At the r2SCAN meta-GGA level, a film with its surfaces parallel to the (110) planes of SrZrPt₂ (≈10-Å-thick layer with the outermost Sr substituted by La, indices in the ordered crystal's lattice basis) shows a work function of 3.1 eV. At the r2SCAN+rVV10 level, a freestanding sheet of HfZrSSe₃ (Cm) (layer count 1) (remark: doubtful: it includes the strain energy of another functional's geometry) shows an energy of formation of -1.6 eV per atom. At the DFT (PBEsol) level, a neutral vacancy on the niobium sublattice (VNb) (site 1 of 5) in Nb₅MoC₃N₃ (P3m1) (48-site supercell, all Δμ = 0 relative to the elemental phases) shows a defect formation energy of 3.5 eV. At the vdW-DF level, Si substituting for In in D019 Ti3In (P63/mmc) (1 in 6) (remark: doubtful: it includes the strain energy of another functional's geometry) shows a substitution energy of -1.2 eV. At the HSE06 hybrid DFT level, the (100) face of IrSiTe (P2₁/c) (17.3 Å thick film) shows an ionization potential of 5.5 eV. At the r2SCAN meta-GGA level, the (100) face of Ti₂Co₃Al (Cmmm) (8.2 Å thick film) (remark: doubtful) shows a surface energy of 2.4 J/m². According to DFT (PBEsol), the (110) face of InGaAsSb (P222₁) (17.3 Å thick film) has an ionization potential of 4.6 eV. At the DFT (PBEsol) level, RhWO5 (Pmma) (remark: doubtful) shows an energy of formation of -1.5 eV per atom. Experiment gives CaSnO3 (Pnma) an optical gap of 4.44 eV (perovskite). According to CAM-B3LYP, calcium metastannate (Pnma) has a theoretical widest gap near the Fermi level of 7.263 eV and a theoretical gap between filled and empty levels of 7.263 eV. Experiment gives MgSe (zinc blende, F-43m) a band gap of 4.05 eV (300 K). According to HLE17, rock-salt magnesium selenide (Fm-3m) has a theoretical widest gap near the Fermi level of 2.539 eV and a theoretical gap between filled and empty levels of 2.539 eV. According to r2SCAN meta-GGA, the (11-20) face of ZnMoN₂ (P6₃mc) (4.3 Å thick film) has a mean distance to the nearest neighbour of 1.895 Å, a distance between the film's outermost nuclei of 3.671 Å and a shortest distance between two atoms of 1.808 Å. According to DFT-LDA, a hafnium-on-titanium substitution (HfTi) in TiPo (P6₃/mmc) (Hf doping level: 12.5%) has a density of states within about 0.4 eV of the Fermi level of 0.836 states/eV per atom. According to DFT-LDA, a neutral vacancy on the yttrium sublattice (VY) (site 2 of 2) in YScAlN₃ (P3m1) (48-site supercell, all Δμ = 0 relative to the elemental phases) (remark: doubtful: it includes the strain energy of another functional's geometry) has a defect formation energy of 8.6 eV. At the r2SCAN+rVV10 level, MoWNi₈ (P2/m) (remark: doubtful: it includes the strain energy of another functional's geometry) shows an energy of mixing from MoNi4 and WNi4 in the R-3m structure of 0.541 meV/atom. According to HSE06 hybrid DFT, the (100) face of K₃OBr (P4/mbm) (10.9 Å thick film) has a surface energy of 0.3 J/m². At the optB88-vdW level, Pt₃ZnPb₂ (Cmcm) shows a density of states within about 0.4 eV of the Fermi level of 0.371 states/eV per atom. At the HSE06 hybrid DFT level, Pd₅Ag₄ (I4/mmm) (remark: doubtful: it includes the strain energy of another functional's geometry) shows an energy of formation of -0.1 eV per atom. According to r2SCAN+D3(BJ)-ATM, a neutral vacancy on the germanium sublattice (VGe) in CrSi2-type niobium digermanide (supercell of 27 atoms) has a density of states within about 0.4 eV of the Fermi level of 0.357 states/eV per atom. At the HSE12s level, the (100) face of YIrSi₃ (I4mm) (6.2 Å thick film) shows a density of states within about 0.2 eV of the Fermi level of 0.280 states/eV per atom. At the rVV10 level, a freestanding sheet of Zr₂Sn₃S₃Se₇ (Cm) (layer count 1) shows an energy of formation of -0.6 eV per atom. At the DFT-LDA level, Sc₂PdAg (P4/mmm) (remark: doubtful: it includes the strain energy of another functional's geometry) shows an energy of formation of -0.6 eV per atom. According to r2SCAN meta-GGA, the (100) face of MnPt₂Cu₆ (C2/m) (5.3 Å thick film) (remark: not the ground state) has a density of states within about 0.2 eV of the Fermi level of 0.308 states/eV per atom, a spin polarisation near the Fermi level of -13.53 % and a largest spin moment on one atom of 4.001 μB. According to PBEsol+U, the (010) surface of SrCuCo2F8 (Cmmm) (10.8 Å film) (remark: doubtful: it includes the strain energy of another functional's geometry) has a surface energy of 0.4 J/m². At the HSE06 hybrid DFT level, the (100) face of KHSe₃ (P-1) (12.6 Å thick film) (remark: doubtful: it includes the strain energy of another functional's geometry) shows a surface energy of 0.1 J/m². Experimentally, Tb2Pd2In (P4/mbm) has a saturation moment per atom of 3.82 μB (in a saturating field, 2 K, magnetisation up to 14 T along the easy c axis). At the WC level, Tb₂Pd₂In (P4/mbm) shows a net moment of 2.4 μB per atom. At the GAM level, a neutral Pd-on-Sn antisite in Pd8InSn2 (Immm) (33-atom cell) shows a density of states within about 0.4 eV of the Fermi level of 0.425 states/eV per atom. Experimentally, undoped KTaO3 (perovskite, Pm-3m) has a band gap of 3.5 eV (approximate). At the HSE06 hybrid DFT level, a sulfur-on-oxygen substitution (SO) in potassium tantalum oxide (Pm-3m) (substituted fraction x = 1/24) shows a theoretical widest gap near the Fermi level of 3.014 eV and a theoretical gap between filled and empty levels of 3.014 eV. According to r2SCAN meta-GGA, a neutral indium-on-palladium antisite defect (InPd) (site 4 of 4) in Mg₂Pd₉In (P4/mmm) (24-site supercell, all Δμ = 0 relative to the elemental phases) has a defect formation energy of -1.0 eV. According to HISS, the (101) face of PdAgSn₄ (P4/mmm) (7.6 Å thick film) has a work function of 4.4 eV. At the SCAN+rVV10 level, the (100) surface of YRh2B2C (I4/mmm) (9.4 Å film) (remark: doubtful: it includes the strain energy of another functional's geometry) shows a surface energy of 2.3 J/m². At the r2SCAN+SOC level, the (100) face of CsCdInP₂ (C2/m) (13.7 Å thick film) shows a surface energy of 0.3 J/m². According to rev-vdW-DF2, Lu₂S₂Te (Immm) has a volume of 28 Å³ per atom.